DFT results

Formula & Space group & System & Functional & Remark & Result & experiment \\
\hline
CaCu5-type YCo$_5$ & - & uniaxial strain ∥ [11-20]: +1% & AM05 & - & average DOS within approximately ±0.2 eV of the Fermi level 1.603 states/eV per atom; spin polarization near the Fermi level -73.95 %; maximum spin magnetic moment on a single atom 1.425 μB & unstrained YCo5 (P6/mmm): ordered moment = 1.77 μB (for Co, polarized neutron diffraction) \\
Pt$_2$Ni$_2$AgRu$_3$ & I4mm, tetragonal & - & WC & - & average DOS within approximately ±0.2 eV of the Fermi level 1.521 states/eV per atom & - \\
rock-salt ZrC & - & - & r2SCAN & - & average DOS within approximately ±0.2 eV of the Fermi level 0.133 states/eV per atom; arithmetic mean of the Voigt and Reuss shear moduli 172.7 GPa; VRH-averaged elastic modulus E 414.6 GPa; C$_{11}$ 475.6 GPa; C$_{12}$ 108.3 GPa; C$_{44}$ 165.7 GPa & shear modulus = 166 GPa (isotropic average), Young's modulus = 382 GPa (cubic, 293 K), C11 = 472 GPa (single crystal, 298 K, carbon-deficient, ZrC0.89 to ZrC0.94), C12 = 98.7 GPa (single crystal, 298 K, carbon-deficient, ZrC0.89 to ZrC0.94), C44 = 159 GPa (rock salt, single crystal) \\
PtPd$_2$Zn$_6$ & C2/m, monoclinic & -2.25% (001) biaxial strain & HSE06 & - & average DOS within approximately ±0.2 eV of the Fermi level 0.218 states/eV per atom; energy difference ΔE with respect to the unstrained lattice 4.573 meV per atom; direction-averaged in-plane stress σ$_{ip}$ (positive for tension) -2.127 GPa & - \\
RuPt$_3$ & P4/nmm, tetragonal & - & LDA & - & average DOS within approximately ±0.2 eV of the Fermi level 1.315 states/eV per atom & - \\
CaMgCoGa$_2$ & P4/mmm, tetragonal & - & TASK & - & average DOS within approximately ±0.2 eV of the Fermi level 0.221 states/eV per atom; spin polarization near the Fermi level 65.30 %; maximum spin magnetic moment on a single atom 0.925 μB & - \\
HfIr$_5$Al$_4$ & P4/mmm, tetragonal & uniaxial strain ∥ [001]: +2.25% & mBEEF & - & average DOS within approximately ±0.2 eV of the Fermi level 0.187 states/eV per atom; energy difference ΔE with respect to the unstrained lattice 5.951 meV per atom; uniaxial stress σ (positive in tension) 6.195 GPa & - \\
Pt$_2$CuAl & P2/m, monoclinic & - & LAK & - & average DOS within approximately ±0.2 eV of the Fermi level 0.427 states/eV per atom; avg. Fermi velocity v$_F$ 5.368 10⁵ m/s & - \\
ZrNi$_2$Si$_2$ & I4/mmm, tetragonal & +1% (100) biaxial strain & r2SCAN & - & average DOS within approximately ±0.2 eV of the Fermi level 0.566 states/eV per atom; energy difference ΔE with respect to the unstrained lattice 2.699 meV per atom; direction-averaged in-plane stress σ$_{ip}$ (positive for tension) 3.078 GPa & - \\
SrIr$_2$O$_6$ & P-31m, trigonal & uniaxial strain ∥ [0001]: +0.75% & r2SCAN & - & average DOS within approximately ±0.2 eV of the Fermi level 0.549 states/eV per atom; spin polarization near the Fermi level 45.85 %; maximum spin magnetic moment on a single atom 0.599 μB; energy difference ΔE with respect to the unstrained lattice 0.114 meV per atom; uniaxial stress σ (positive in tension) 0.530 GPa & - \\
GeSbTe3 & P21/m & +2.25% shear strain between [010] and [100] & HSE06 & doubtful & average DOS within approximately ±0.2 eV of the Fermi level 0.404 states/eV per atom & - \\
VMnCoPt & Pmmm, orthorhombic & - & BLYP & doubtful & average DOS within approximately ±0.2 eV of the Fermi level 1.037 states/eV per atom; avg. Fermi velocity v$_F$ 2.562 10⁵ m/s; spin polarization near the Fermi level -58.88 %; maximum spin magnetic moment on a single atom 3.013 μB & - \\
MgNbCu$_4$ & F-43m, cubic & - & MS0 & - & average DOS within approximately ±0.2 eV of the Fermi level 0.717 states/eV per atom & - \\
Y2Hf2Co3 & R-3m & - & TM & - & average DOS within approximately ±0.2 eV of the Fermi level 0.608 states/eV per atom & - \\
RuCo$_2$NiAl$_4$ & P4/mmm, tetragonal & -2.4% (100) biaxial strain & HSE03 & - & average DOS within approximately ±0.2 eV of the Fermi level 0.242 states/eV per atom; spin polarization near the Fermi level 6.35 %; maximum spin magnetic moment on a single atom 1.214 μB & - \\
MgAuZn$_2$Ge & I4mm, tetragonal & - & HSE06 & - & average DOS within approximately ±0.2 eV of the Fermi level 0.235 states/eV per atom & - \\